DFT results

MACE-MPA-0 (machine-learned potential) gives Co8 Ge1 Si3 (Pm) ([010] axis strained uniaxially by -2%) a V/N of 10.8 Å^3/atom.
PBE predicts that Cr1 O3 V1 (R32) ((0001) in-plane biaxial strain of -1%) has a V/N of 9.8 Å^3/atom.
PET-MAD-S 1.6 (machine-learned potential) predicts that Cu2 Mg1 (I4/mmm) ([100] axis strained uniaxially by -3%) has a V/N of 13.8 Å^3/atom. In experiments on unstrained Cu2 Mg1 (Fd-3m), the volume is 14.42 Å³/atom (diffraction).
PBEsol predicts that Cd6S4TeSe (R3) has a V/N of 26.5 Å^3/atom.
PET-MAD-S 1.6 (machine-learned potential) gives Al1 Ga2 Sb3 (P3m1) ((10-10) in-plane biaxial strain of -1%) a V/N of 28.7 Å^3/atom.
PBEsol gives cubic perovskite SrCoO3 (Pm-3m) a V/N of 10.8 Å^3/atom. When SrCoO3 (Pm-3m) is measured, the volume is 11.23 Å³/atom (diffraction).
PBEsol gives Ge1 Mo1 Si7 W3 (Pm) ((010) in-plane biaxial strain of -3%) a V/N of 12.9 Å^3/atom.
LDA predicts that hexagonal diamond Si (P63/mmc) has a V/N of 19.9 Å^3/atom. In experiments on Si (Fd-3m), the volume is 20.02 Å³/atom (298 K, diffraction).
PBE predicts that Ba1 C1 O1 Sn1 (P3m1) has a V/N of 22.0 Å^3/atom.
r2SCAN predicts that Al2 Nb1 Ru4 Ti1 (P4/mmm) ((001) in-plane biaxial strain of +2%) has a V/N of 14.6 Å^3/atom.
LDA gives C1 Ge1 Si1 Sn1 (Cm) ((001) in-plane biaxial strain of -1.5%) a V/N of 17.2 Å^3/atom.
r2SCAN predicts that Ge3 Si5 (Cmm2) ([010] axis strained uniaxially by +0.8%) has a V/N of 21.1 Å^3/atom.